Computed values

MS-B86bl gives NaInZrF6 [P312] (on the lattice of NaInTiF6) a theoretical lowest direct bandgap of 4.845 eV. vdW-DF3-opt2 predicts that Cs3AuC4N4 [R3c] has a theoretical lowest direct bandgap of 3.867 eV. r2SCAN+rVV10 predicts that Bi3AsSe3Te3 [R3m] has a theoretical lowest direct bandgap of 0.614 eV. HSE06+D3 predicts that LiYI4 [C2/m] has a theoretical lowest direct bandgap of 3.236 eV. HSE06 predicts that ScAlN2 [R3m] has a theoretical lowest direct bandgap of 4.428 eV. SCAN gives Ca6STeSe4 [C2/m] a theoretical lowest direct bandgap of 2.950 eV. HSE06 predicts that wurtzite InSb has a theoretical lowest direct bandgap of 0.298 eV. When InSb (zinc blende, F-43m) is measured, the band gap is 0.24 eV. HSE12+SOC gives Na3TeF [Pm-3m] a theoretical lowest direct bandgap of 3.520 eV.